DFT results

GGA-PBE gives the (010) surface plane of OsPtO₄ in Cmmm (9.7 Å film) a surface energy of 0.87 J/m².

revPBE+U gives Sn₂ZrTiO₆ in R3m an elastic constant C33 of 129.0 GPa, an elastic constant C44 of 13.43 GPa, a highest zone-centre vibration of the computed cell of 740.4 cm⁻¹, a Poisson's ratio (Hill average) of 0.367, a longitudinal speed of sound in a polycrystal of 4.825 km/s and a transverse speed of sound in a polycrystal of 2.212 km/s.

PBE+D3(BJ) gives ordered WS₁.₅Se₀.₅ in Pm a volume of 18.0 Å³ per atom.

GGA-PBEsol gives Mg₂SiGeAs₄ in I4̄ a longitudinal speed of sound in a polycrystal of 4.928 km/s, a transverse speed of sound in a polycrystal of 2.585 km/s and an elastic Debye temperature of 298.4 K.

MEAM (force field) predicts that MnFe₂ in P3̄m1 has a shear modulus (Hill average) of 77.25 GPa, a Young's modulus (Hill average) of 197.2 GPa, an elastic constant C11 of 259.5 GPa, an elastic constant C12 of 79.30 GPa, an elastic constant C13 of 83.78 GPa and an elastic constant C33 of 318.8 GPa.

LDA predicts that the (110) surface of Ti2MoAl in Fm-3m (6.7 Å film) has a density of states within about 0.2 eV of the Fermi level of 1.123 states/eV per atom.

LDA predicts that ordered GeS₀.₅Se₀.₅ in Pmc2₁ (remark: doubtful: it includes the strain energy of another functional's geometry) has a formation energy of -0.28 eV per atom.

HSEsol predicts that β-bismuth monoiodide has a calculated widest gap near the Fermi level of 0.936 eV and a calculated gap between filled and empty levels of 0.936 eV. Measurements on it find a band gap of 0.09 eV (ARPES).

PBE+D3(BJ) predicts that a two-dimensional crystal of BiSbSe₂Te in R3m (2 layers) has a mean distance to the nearest neighbour of 2.899 Å, a height between the outermost atoms of 16.86 Å and a mean spacing of the layers of 9.641 Å.

r²SCAN gives the (100) surface plane of Ga₆P₃Sb₂As in C2 (18.4 Å film) a calculated smallest direct gap of 0.996 eV.

WC gives IrCo₂ in P3̄m1 (under -0.8% of biaxial strain in the (0001) plane) a density of states within about 0.4 eV of the Fermi level of 1.077 states/eV per atom, a spin polarisation near the Fermi level of -19.15 % and a largest spin moment on one atom of 1.693 μB.

PBE+D3(BJ) predicts that a two-dimensional crystal of BiSb₃Se₂Te₄ in Cm (1 layer) has a cleavage energy of 0.44 J/m².

PBE+D3(BJ) gives the (110) surface of Sr2SeS in P4/mmm (6.2 Å film) (remark: doubtful: it includes the strain energy of another functional's geometry) a surface energy of 0.53 J/m².

MACE-MPA-0+D3(BJ) (machine-learned potential) predicts that phosphorus on the oxygen site in orthorhombic mercury(II) oxide (1 in 16) has a substitution energy of 1.91 eV.

GGA-PBE gives a neutral O vacancy (site 1 of 4) in KLaTi2O6 in Cm (30-atom cell) (remark: doubtful: the moment doesn't fit the electron count, so bands are partly filled on this k-mesh) a net spin moment of the cell of 1.501 μB and a largest spin moment on one atom of 0.343 μB.

r2SCAN+D3(BJ) gives tantalum on the tungsten site in NbWSSe₃ in P3m1 (1 in 4) a lattice constant a of 3.370 Å, a lattice constant c of 12.72 Å, a mean distance from the doped site to its 6 nearest neighbours of 2.571 Å and a change in volume per atom of 1.236 %.

PET-OMat-S (machine-learned potential) predicts that Al2B2P3N in P3m1 has a shear modulus (Hill average) of 81.08 GPa, a Young's modulus (Hill average) of 199.1 GPa, an elastic constant C11 of 223.2 GPa, an elastic constant C12 of 45.52 GPa, an elastic constant C13 of 63.13 GPa and an elastic constant C33 of 329.1 GPa.

GGA-PBE gives the (001) surface plane of karrooite (magnesium dititanate) in Cmcm (15.0 Å film) an electron affinity of 3.95 eV.

vdW-DF-cx gives bismuth on the sulfur site in ordered GaSe₀.₅S₀.₅ in P6̄m2 (1 in 8) (remark: doubtful: it includes the strain energy of another functional's geometry) a substitution energy of 2.65 eV.

PBE0@PBE gives GeSi₅ in Imm2 a calculated smallest direct gap of 2.277 eV.

HSE06 gives antimony on the lead site (site 3 of 3) in Pb₆SeTe₅ in P3̄m1 (1 in 18) (remark: doubtful) a net spin moment of the cell of 0.491 μB and a largest spin moment on one atom of 0.026 μB.

GGA-PBEsol gives HfBiZn in P4/mmm a lattice constant a of 3.234 Å, a lattice constant c of 12.59 Å, a density of 11.42 g/cm³, a mean distance to the nearest neighbour of 3.030 Å and a shortest distance between two atoms of 2.849 Å.

GGA-PBEsol gives the (110) surface plane of NiCuAl₂ in P4/mmm (6.2 Å film) a work function of 4.64 eV.

GGA-PBE gives B₂TaNbO₈ in I4̄m2 (remark: doubtful) an electron effective mass of 4.28 electron masses.